PET-OMAD-S (machine-learned potential) run on HfS2 [Fd-3m] finished: G_VRH = 29.35 GPa, polycrystalline Young's modulus (Hill) = 72.21 GPa, elastic constant C11 = 73.02 GPa, elastic constant C12 = 30.40 GPa, elastic constant C44 = 36.36 GPa, highest zone-center phonon frequency of the computed cell = 326.5 1/cm
DFT (LDA) run on Ge₅S₂Se₃ [R3̄m] finished: mean atomic volume = 20.0 Å3/atom
DFT-HSE06 run on AlAsO4 [P3121] finished: mean atomic volume = 14.2 Å3/atom; vs observed: volume = 13.61 Å³/atom (173 K, diffraction)
DFT-HSE06 run on HfNb₂Au₉ [P3̄m1] finished: mean atomic volume = 18.1 Å3/atom
DFT-HSE06 run on zinc-blende ZnS [F-43m], +3% shear strain between [110] and [001] finished: calculated bandgap energy = 3.29 eV; vs observed: unstrained ZnS (sphalerite, F-43m): band gap = 3.54 eV (298 K)
DFT (LDA) run on chalcopyrite CdSnAs2 [I-42d] (remark: without LO-TO splitting) finished: highest phonon wavenumber at q = 0 (without LO–TO splitting) = 227 1/cm
PET-OMat-S+D3(BJ) (machine-learned potential) run on skippenite (Bi2Se2Te) [R-3m] finished: mean atomic volume = 30.1 Å3/atom; vs observed: volume = 29.43 Å³/atom (diffraction)
DFT-r2SCAN run on AgPbTeF [P4/nmm] finished: lowest Γ-point phonon frequency excluding acoustic modes (imaginary reported as negative) = 26.78 1/cm, orientationally averaged electronic relative permittivity ε_r,∞ = 9.932, static refractive index n(0) averaged over directions = 3.151
DFT-r2SCAN run on ZrPdAg [P4/nmm] finished: mean atomic volume = 18.2 Å3/atom
DFT-PBEsol run on Pt₂P₃N [P2₁] finished: calculated bandgap energy = 0.28 eV
DFT-PBEsol run on NaSr₂LaSe₄ [P2/m], -1% biaxial strain in the (001) plane finished: lowest Γ-point phonon frequency excluding acoustic modes (imaginary reported as negative) = 61.62 1/cm, orientationally averaged electronic relative permittivity ε_r,∞ = 5.920, static refractive index n(0) averaged over directions = 2.433
DFT-HSE06 run on CuGaI₄ [I4̄], at 1 GPa finished: mean atomic volume = 35.9 Å3/atom; vs observed: CuGaI4 (I-4) at ambient pressure: volume = 35.91 Å³/atom (diffraction)
DFT-r2SCAN run on CoCu5 [P4/mmm], +1.5% uniaxial strain along [001] finished: average DOS within approximately ±0.2 eV of the Fermi level = 0.390 states/eV per atom, spin polarization near the Fermi level = -32.10 %, largest on-site spin moment = 1.954 μB, E(ε) − E(0) = 0.940 meV atom⁻¹, uniaxial tensile stress (negative in compression) = 1.832 GPa
DFT-HSE06 run on CsNaTe [P6̄m2] finished: lowest Γ-point phonon frequency excluding acoustic modes (imaginary reported as negative) = 46.29 1/cm
DFT-PBEsol run on Si₂SeS₃ [C2] finished: reciprocal of the direction-averaged inverse hole effective mass = 1.068 m0, G_VRH = 18.24 GPa, polycrystalline Young's modulus (Hill) = 44.32 GPa, highest zone-center phonon frequency of the computed cell = 533.2 1/cm, excess enthalpy over a mechanical mixture of I4̄2d SiS₂ and I4̄2d SiSe₂ = 4.944 meV atom⁻¹, Poisson's ratio (Hill) = 0.215
DFT-HSE06 run on InGa2AlP4 [I-4] (remark: doubtful: it includes the strain energy of another functional's geometry) finished: enthalpy of formation = -0.52 eV/atom